## ordered Sc0.5In0.5N [R-3m, rhombohedral], +1.5% uniaxial strain along [0001]
GW (G0W0@PBE) results
calculated Eg^dir: 2.886 eV

## Ge2ZrSnO6 [I4mm, tetragonal]
SCAN results
calculated Eg^dir: 2.791 eV

## ordered W0.5Mo0.5O3 [Pm, monoclinic]
PBEsol results
calculated Eg^dir: 2.294 eV

## magnesium cadmium zinc oxide (Mg4CdZnO6) [P-3m1, trigonal], +1% uniaxial strain along [11-20]
PBEsol results
calculated Eg^dir: 2.158 eV

## berlinite (AlPO4) [P3121]
HSE06@PBE results
calculated Eg^dir: 7.829 eV

## TaMnCoAl [F-43m], +1.5% uniaxial strain along [110], other dimensions held
r²SCAN results
calculated Eg^dir: 0.455 eV

## SrZrO3 [Imma]
HSE06@PBE results
calculated Eg^dir: 5.572 eV

## strontium zirconium hafnium oxide (Sr2ZrHfO6) [P4mm, tetragonal]
PBEsol results
calculated Eg^dir: 3.721 eV

## MgO [Fm-3m], +2.4% biaxial strain in the (001) plane
GW (G0W0@PBE) results
calculated Eg^dir: 6.765 eV
lab value: unstrained MgO (Fm-3m): band gap = 7.77 eV (reflectance)

## CdZn3Se3Te [Cm, monoclinic], -3.6% uniaxial strain along [010]
PBE results
remark: doubtful: the gap is so narrow that the bands may be crossed or inverted
calculated Eg^dir: 0.028 eV

## indium gallium aluminum arsenide (In2GaAlAs4) [Pm, monoclinic]
r2SCANh results
calculated Eg^dir: 0.829 eV

## rhombohedral GeSe, +2% biaxial strain in the (0001) plane
WC results
calculated Eg^dir: 0.237 eV
lab value: unstrained GeSe (orthorhombic layered, Pnma): smallest direct gap = 1.21 eV (300 K, photoreflectance)

## NaCsGeF6 [F-43m], on the lattice of NaTlGeF6
GW (G0W0@PBEsol) results
calculated Eg^dir: 10.57 eV

## ordered Mg0.5Zn0.5O [P3m1, trigonal], -1.5% uniaxial strain along [1-100], other dimensions held
GW (G0W0@LDA) results
calculated Eg^dir: 3.674 eV
lab value: Mg0.5Zn0.5O (alloy, P63mc): band gap = 4.5 eV (film)

## Ga2GeSiO7 [Cm, monoclinic]
HSE06@PBE results
calculated Eg^dir: 4.226 eV

## thallium tin chloride (Tl2SnCl6) [Fm-3m, cubic], -1.2% biaxial strain in the (001) plane
PBEsol0 results
calculated Eg^dir: 4.320 eV

## SnSi3CGe3 [Cm], +2% uniaxial strain along [100], other dimensions held
SCAN results
calculated Eg^dir: 0.246 eV

## SbI3 [P63], -1.2% uniaxial strain along [11-20]
rev-vdW-DF2 results
calculated Eg^dir: 1.401 eV
lab value: unstrained SbI3 (R-3): band gap = 2.3 eV

## calcium hafnium nitride (Ca4HfN4) [P-1, triclinic], -1% biaxial strain in the (100) plane
PBE0@PBE results
calculated Eg^dir: 3.068 eV

## Cu2S [P43212]
r2SCAN+D3(BJ)-ATM results
calculated Eg^dir: 1.173 eV
lab value: Cu2S (γ): smallest direct gap = 1.7 eV (film, 300 K, transmission and reflection)

## GeO2 [Pccn, orthorhombic], +4.5% biaxial strain in the (001) plane
LAK results
calculated Eg^dir: 3.564 eV
lab value: unstrained GeO2 (rutile, P42/mnm): band gap = 4.68 eV

## Ge2N2O [Cmc21, orthorhombic], +1.2% uniaxial strain along [001]
HSE06@PBE results
calculated Eg^dir: 4.049 eV

## Al2B2N3P [Amm2, orthorhombic], on the lattice of Ga2B2N3P
PBE results
remark: doubtful: the gap is so narrow that the bands may be crossed or inverted
calculated Eg^dir: 0.478 eV

## Hf4Ti2SiGeO16 [P-4m2]
r²SCAN results
calculated Eg^dir: 4.288 eV